Calculated properties

Measurements on unstrained SrPb3 (P4/mmm) find a volume of 30.84 Å³/atom (diffraction). With SCAN, we obtain for SrPb3 (space group Pm-3m) (+2% biaxial strain in the (111) plane) a mean atomic volume of 31.8 Å³ per atom.
As measured, BPO4 (I-4) has a volume of 10.38 Å³/atom (diffraction). With r²SCAN, we obtain for cristobalite-like boron orthophosphate a mean atomic volume of 10.5 Å³ per atom.
Calculations on Pt3S2Se4 (space group Cm) (-1% uniaxial strain along [001]) with LDA yield a mean atomic volume of 18.2 Å³ per atom.
In the lab, Rb2ZrCl6 (Fm-3m) shows a volume of 29.29 Å³/atom (diffraction). With MACE-MPA-0 (machine-learned potential), we obtain for vacancy-ordered double perovskite rubidium hexachlorozirconate a mean atomic volume of 32.3 Å³ per atom.
With MACE-MPA-0 (machine-learned potential), we obtain for cubic Ca2SbPO6 (space group Fm-3m, #225) (at 12 GPa) a mean atomic volume of 11.5 Å³ per atom.
With revPBE, we obtain for tetragonal HfTiN2 (space group P4/mmm, #123) a mean atomic volume of 11.0 Å³ per atom.
Calculations on monoclinic InGa2N3 (space group Cm, #8) (+1% biaxial strain in the (100) plane) with SevenNet-0 (machine-learned potential) yield a mean atomic volume of 13.2 Å³ per atom.
With LDA, we obtain for MoSSe (space group P63mc) (+1.5% biaxial strain in the (0001) plane) a mean atomic volume of 18.5 Å³ per atom.